Computed values

formula & space group & experiment & theory & average volume per atom [A^3/atom] \\
\hline
orthorhombic LaAtBr & Cmcm & - & r2SCAN+rVV10 & 35 \\
monoclinic barium copper protactinium sulfide (Ba$_2$Cu$_2$PaS$_5$) & C2/m & - & r2SCAN & 23 \\
hexagonal U-Pd-Sn compound UPdSn & P6$_3$/mmc & - & r2SCAN & 21 \\
tetragonal Sc-Mn-Zn compound Sc$_2$MnZn & P4/mmm & - & r2SCAN & 19 \\
monoclinic thallium lanthanum holmium sulfide (Tl$_3$La$_2$HoS$_6$) & C2/m & - & r2SCAN+rVV10 & 28 \\
monoclinic potassium scandium tin sulfide (K$_2$Sc$_2$SnS$_6$) & C2/m & - & r2SCAN+rVV10 & 25 \\
M23C6-type Mo$_2$Cr$_{21}$C$_6$ & - & - & r2SCAN & 11 \\
NaAg5Cl12 & P-1 & - & r2SCAN+rVV10 & 24 \\
orthorhombic ordered LaIn$_{1.5}$Al$_{0.5}$ & Fmmm & - & r2SCAN & 27 \\
Ru5CuGa6 & Immm & - & r2SCAN & 13 \\
HfFe4P12 & Im-3 & - & r2SCAN & 13 \\
monoclinic Ag-Au-In compound Ag$_6$Au$_2$In & C2/c & - & r2SCAN & 18 \\
trigonal Fe-Ni-Pd compound FeNi$_2$Pd$_6$ & P$\bar{3}$ & - & r2SCAN & 14 \\
rhombohedral potassium protactinium neptunium sulfide (K$_4$PaNp$_3$S$_8$) & R$\bar{3}$m & - & r2SCAN+rVV10 & 27 \\
orthorhombic La-Ni-Ir compound La$_4$Ni$_3$Ir & Pmm2 & - & r2SCAN & 23 \\
monoclinic Mg-Ni-Al compound MgNiAl$_3$ & P2$_1$/m & - & r2SCAN & 16 \\
C14H17ClN2OS2 & P-1 & - & r2SCAN+rVV10 & 10 \\
rhombohedral Rb4Y3USe8 & R-3m, rhombohedral & - & r2SCAN+rVV10 & 31 \\
AgAuNb2S4 & P-3m1 & - & r2SCAN & 19 \\
hexagonal hafnium gold antimonide (Hf$_6$AuSb$_2$) & P$\bar{6}$2m & - & r2SCAN & 21 \\
orthorhombic ordered ScIn$_{1.5}$Al$_{0.5}$ & Cmmm & - & r2SCAN & 21 \\
monoclinic lithium manganese nitride (Li$_2$Mn$_2$N$_3$) & C2/m & - & r2SCAN & 11 \\
triclinic C$_{11}$H$_{13}$N$_5$O$_5$ & P1 & - & r2SCAN+rVV10 & 8 \\
cubic Li-Ag-Al compound Li$_2$AgAl & F$\bar{4}$3m & volume 16.00 Å³/atom (diffraction) & r2SCAN & 15 \\